Experimentally, SnF2 (P212121) has a volume of 18.11 Å³/atom (diffraction). PBE predicts that SnF2 (P41212) has a volume of 20 Å³/atom. MACE-MPA-0 (machine-learned potential) predicts that MgSnN2 (P3m1) has a volume of 15 Å³/atom.